Computed values

intermetallic YCo [Cmcm, no. 63], at the lattice parameters of YAl by HSE06 (remark: doubtful: it relaxed to a cell whose proportions differ from the given one's by over 8%) => net spin moment 0.52 Bohr magnetons per atom [experiment: YCo (amorphous): saturation moment per atom = 0.3 μB (film, 4.2 K)]
NbSn₂S₆ (niobium tin sulfide) [C2/m, no. 12] by r2SCAN+D3(BJ) => lattice parameter a 13.27 angstrom, b-axis length 3.552 angstrom, cell length c 8.706 angstrom, crystal density 4.347 g/cm³, mean nearest-neighbour distance 2.507 angstrom, conventional unit-cell parameter β 103.3 °
ScSbLa₂O₆ [R3, no. 146] by MACE-MPA-0 (machine-learned potential) => mean atomic volume 15.2 Å3/atom
TlTe [I4/mcm] by MACE-MPA-0 (machine-learned potential) => mean atomic volume 35.7 Å3/atom [experiment: TlTe (P42/nmc): volume = 31.97 Å³/atom (diffraction)]
C₄H₉Sb₇ [P2₁/m, no. 11] by r2SCAN+D4 (remark: doubtful: the cells may differ in a second way, such as a distortion that only some of them made, so their differences needn't come from the stated change) => near-Fermi-level density of states (DOS, window half-width ≈ 0.4 eV) 0.136 states/eV per atom
Li6TaBiO8 [Fmm2], -3% uniaxial strain along [010] by HSE06 => distance from Bi to its farthest first-shell neighbor 2.196 angstrom, average Poisson strain 0.742 %
Hf3ScBi2 [P-4m2] by rSCAN => near-Fermi-level density of states (DOS, window half-width ≈ 0.2 eV) 0.863 states/eV per atom
intermetallic Nb₂Au₄Cd₃ [P3̄m1, no. 164], at the lattice parameters of Zr₂Au₄Cd₃ by PET-MAD-S 1.6 (machine-learned potential) => elastic constant C44 24.25 GPa, Poisson's ratio νH in the Hill approximation 0.362, speed of sound (longitudinal, polycrystalline) 3.167 km s⁻¹, transverse elastic wave velocity in the polycrystal 1.472 km s⁻¹, ΘD (elastic) 183.6 K
TiNb2Pt4Al [R-3m] by optB88-vdW => near-Fermi-level density of states (DOS, window half-width ≈ 0.2 eV) 0.771 states/eV per atom
intermetallic Ta₅Co [P4/mmm, no. 123] by PBEsol => lowest zone-center optical phonon frequency (negative if imaginary) 60.81 cm⁻¹
intermetallic CoAu₆Al [P4/mmm, no. 123] by EAM (force field) (remark: not the ground state) => B0 154 GPa
Ag₂CuAsSe₄ [Aem2, no. 39] by r²SCAN => near-Fermi-level density of states (DOS, window half-width ≈ 0.4 eV) 0.497 states/eV per atom
intermetallic NiLi₆ [R3̄m, no. 166] by PET-OMat-S (machine-learned potential) => B0 22 GPa
BaBi2O4 [Fd-3m], on the lattice of BaLu2O4 by TASK => harmonic mean of the directional hole effective masses 2.131 m_0
LaPd₂Sb (lanthanum palladium antimonide) [Fm3̄m, no. 225] by PBEsol => calculated band gap Eg 0.00 eV
TiTaNbCo [F-43m] by r2SCAN+SOC => near-Fermi-level density of states (DOS, window half-width ≈ 0.2 eV) 1.012 states/eV per atom
Na2H4ScO4Cl [P4/nmm], on the lattice of Na2H4AlO4Cl by evGW0@r2SCAN => calculated direct gap Eg,dir 7.785 eV
La₂CoPt₃Ge₄ (lanthanum cobalt platinum germanide) [P4̄m2, no. 115], magnetic moments reversed on every other (001) plane by r²SCAN => near-Fermi-level density of states (DOS, window half-width ≈ 0.4 eV) 0.469 states/eV per atom, largest single-site spin moment (m_max) 1.362 μ_B
Bi₂Ge₂O₇ [Fd3̄m, no. 227], uniaxial strain ε = +1.2% along [001] by HSE06 => me* 0.54 m_0
intermetallic CrRu₂Ir₆ [C2/m, no. 12] by PBEsol => near-Fermi-level density of states (DOS, window half-width ≈ 0.2 eV) 0.897 states/eV per atom
Hf₃ZrS₈ (hafnium zirconium sulfide) [R3̄m, no. 166] by r2SCAN0 => calculated direct gap Eg,dir 2.626 eV
CoPdGeSi3 [R3m], on the lattice of CoNiGeSi3 by LDA => calculated band gap Eg 0.00 eV
KZnCoH₆ (potassium zinc cobalt hydride) [P312, no. 149] by PBEsol => calculated direct gap Eg,dir 1.751 eV
ScGaAl₂As₄ (scandium gallium aluminum arsenide) [C2/m, no. 12] by HSE12s => calculated band gap Eg 0.00 eV